| Formula | Space group | Case | Method | Result | lab value |
|---|---|---|---|---|---|
| orthorhombic antimony(III) selenide | - | - | r2SCAN meta-GGA | calculated electronic band gap 1.14 eV | band gap = 1.2 eV (orthorhombic, 0 K, approximate) |
| Cr3B4 | Immm, no. 71 | - | r2SCAN+rVV10 | formation energy -0.40 eV/atom | formation enthalpy = -281.2 kJ/mol (orthorhombic, 298 K) |
| Ba3NiSb2O9 | P63mc, no. 186 | - | r2SCAN0 | formation energy -2.36 eV/atom | - |
| YbB6 | Pm-3m | - | r2SCAN meta-GGA | transverse elastic wave velocity 3.96 km s⁻¹ | - |
| strontium monoaluminate (SrAl2O4) | P21, no. 4 | - | r2SCANh | lattice constant a 5.153 angstrom; cell length b 8.790 angstrom; unit-cell parameter c 8.429 angstrom; β angle 93.51 ° | a = 8.444, b = 8.822, c = 5.16 Å (298 K, powder diffraction, on the paper's own axes) |
| alpha-niobium(IV) oxide | I41/a, no. 88 | - | revPBE+D3 | lattice constant a 13.694 angstrom; unit-cell parameter c 6.012 angstrom | a = 13.696, c = 5.981 Å (diffraction) |
| KAg2PS4 | I-42m | - | HSE06 hybrid DFT | calculated lowest direct bandgap 3.09 eV | - |
| ErCl3 | C2/m | - | r2SCAN+rVV10 | lattice constant a 6.743 angstrom; cell length b 11.640 angstrom; unit-cell parameter c 6.320 angstrom; β angle 110.66 ° | - |
| tetrapotassium hexaniobate (K4Nb6O17) | Pna21, no. 33 | at the r²SCAN equilibrium geometry | G0W0@r2SCAN | calculated electronic band gap 4.73 eV | band gap = 3.3 eV |
| BiTeCl | P63mc | on the r2SCAN+rVV10 structure | G0W0@r2SCAN, plus r2SCAN's shift by spin-orbit coupling | calculated electronic band gap 1.18 eV | band gap = 0.77 eV (an absorption edge that doping may raise slightly, at 5 K, by infrared transmission, on thin flakes) |
| Cs2CuCl4 | Pnma | - | optB86b-vdW | Cu spin moment 0.49 Bohr magnetons | - |
| Fe2P-type Pt2Ge | P-62m, no. 189 | - | revTPSS | average volume per atom 15.1 Å3/atom | - |